| Formula | Symmetry | Case | Method | Remark | Highest zone-center phonon [cm-1] | experiment |
|---|---|---|---|---|---|---|
| tetragonal MgHg2Zn2Se5 | I-4m2 | - | r2SCAN | without LO-TO splitting | 316 | - |
| tetragonal AgCuHgGeSe4 | I-4 | - | PET-OMAD-S (machine-learned potential) | without LO-TO splitting | 253 | - |
| trigonal InAl2As2Bi | P3m1 | - | r2SCAN | without LO-TO splitting | 355 | - |
| In3AlN2Sb2 | Pmm2 | - | r2SCAN | without LO-TO splitting | 548 | - |
| Sn2Ge3C | P3m1 | +2.4% biaxial strain in the (10-10) plane, other dimensions held | PBEsol | without LO-TO splitting | 554 | - |
| hexagonal CaZrB4 | P6/mmm | - | PET-OMat-S (machine-learned potential) | without LO-TO splitting | 722 | - |
| wurtzite indium(III) antimonide | - | (0001) plane strained biaxially by -4.5%, remaining dimensions unchanged | PET-OMAD-S (machine-learned potential) | without LO-TO splitting | 195 | unstrained InSb (F-43m): highest zone-centre phonon = 184.8 cm⁻¹ |
| rhombohedral silver hexafluoroantimonate(V) (AgSbF6) | R-3 | at a pressure of 6 GPa | PBEsol | without LO-TO splitting | 626 | - |